| compound | symmetry | case | method | remark | result | observed |
|---|---|---|---|---|---|---|
| orthorhombic Hf2NbNi4Ge4 | Immm | - | r²SCAN | - | average volume per atom 14.4 A^3/atom | - |
| MgMoN2 | P63/mmc | +0.5% uniaxial strain along [11-20] | r²SCAN | - | average volume per atom 9.7 A^3/atom | unstrained MgMoN2 (P63/mmc): volume = 9.68 Å³/atom (298 K, diffraction) |
| orthorhombic BaCu3O4 | Cmmm | - | r²SCAN | doubtful: the run may have ended in a false, metastable or unconverged electronic or spin state | DOS within ~0.2 eV of E_F 0.406 states/eV per atom | - |
| trigonal silicon diselenide (SiSe2) | P-3m1 | - | rVV10 | - | theoretical smallest valence-to-conduction band gap at the same k-point 0.968 eV | - |
| trigonal Mo2IrO6 | P-3m1 | - | HSE | not the ground state | average volume per atom 9.8 A^3/atom | - |
| Nb2Co3NiSi6 | R3m | on the lattice of V2Co3NiSi6 | GGA-PBEsol | - | theoretical electronic band gap 0.00 eV | - |
| orthorhombic uranium(V,VI) oxide (U3O8) | Cmmm | - | HSE | - | average volume per atom 15.1 A^3/atom | U3O8 (C222): volume = 15.08 Å³/atom (diffraction) |
| trigonal FeNi2 | P-3m1 | - | MACE-MPA-0 (machine-learned potential) | without LO-TO splitting | top zone-centre optical mode 260 cm-1 | - |
| triclinic Pb3HgTe4 | P1 | - | GFN1-xTB (tight binding) | doubtful | average volume per atom 29.5 A^3/atom | - |
| trigonal ScAl6GaN8 | P3m1 | - | SOGGA11-X | - | theoretical electronic band gap 5.98 eV | - |
| monoclinic Pb2Cd2SSe3 | Cm | at a pressure of 4.5 GPa | HSE | - | theoretical smallest valence-to-conduction band gap at the same k-point 1.371 eV | - |
| tetragonal NiCo6Al | P4/mmm | - | GGA-PBEsol | - | C13 181.9 GPa; C33 282.6 GPa; C44 129.1 GPa; maximum local spin moment 1.663 Bohr magnetons; ν_VRH 0.327 | - |
| Cs2KCrBrCl5 | I4mm | - | HSE | - | magnetic moment 0.30 μ_B/atom | - |
| tetragonal germanium(IV) sulfide (GeS2) | P42/nmc | at a pressure of 4 GPa | PBEsol+D3(BJ) | doubtful: the k-points may have missed a band edge, or a crossing of bands | electron effective mass m* 0.25 m₀ | - |
| Al2Si2O7 | Fd-3m | on the lattice of Sc2Si2O7 | GGA-PBEsol | - | electron effective mass m* 0.33 m₀ | - |
| orthorhombic C5H5NO3 | Pnma | at a pressure of 4 GPa | rVV10 | - | theoretical electronic band gap 3.37 eV | - |
| cubic CSe | P213 | - | HSE06+D3 | doubtful: two programs disagree under rev-vdW-DF2 | cell parameter a 6.644 Å | - |
| Cu3TaS3Te | R3m | - | SCAN+rVV10 | - | electron effective mass m* 1.13 m₀ | - |
| Nb3WFe2 | P4/mmm | spins alternating (100) planes | SCAN | - | DOS within ~0.4 eV of E_F 0.833 states/eV per atom; maximum local spin moment 1.605 Bohr magnetons | - |
| rhombohedral Fe5CoNi | R3m | - | r²SCAN | doubtful | formation energy per atom 0.07 eV/atom | - |
| C4H12Cl2CuN20 | P4nc | - | r2SCAN+D3(BJ)-ATM | - | formation energy per atom -0.05 eV/atom | - |
| triclinic C24H15BiF6O8S8 | P-1 | - | DFT-LDA | - | hole effective mass (harmonic mean over directions) 1.525 m₀ | - |
| cubic triiron silicide (Fe3Si) | Fm-3m | - | TM | - | average volume per atom 10.7 A^3/atom | volume = 11.24 Å³/atom (diffraction) |
| trigonal Ce2AgAuSn2 | P3m1 | - | HSE | - | magnetic moment 0.34 μ_B/atom | - |
| Zn2SnTe3 | P-3m1 | - | r²SCAN | - | formation energy per atom -0.24 eV/atom | - |
| monoclinic Sc4SbTe3S | Cm | - | r²SCAN | - | formation energy per atom -1.51 eV/atom | - |
| rhombohedral Ca6MoW3O18 | R3 | - | GGA-PBEsol | - | average volume per atom 13.9 A^3/atom | - |
| orthorhombic Nb3W2Mo3 | Immm | - | r²SCAN | - | DOS within ~0.2 eV of E_F 0.444 states/eV per atom | - |
| Nb4HgC2As | P-6m2 | - | r²SCAN | - | average volume per atom 15.1 A^3/atom | - |
| L12 Fe3Ge | - | - | SCAN+rVV10 | - | magnetic moment 1.93 μ_B/atom | saturation moment per atom = 1.65 μB (cubic) |
| monoclinic Mn3FeGe2F12 | C2 | same cell size and shape as Mn3FeSn2F12 | r²SCAN | - | magnetic moment 1.06 μ_B/atom | - |
| tetragonal rubidium niobate (RbNbO3) | P4mm | - | DD-RSH-CAM | - | theoretical smallest valence-to-conduction band gap at the same k-point 5.618 eV | - |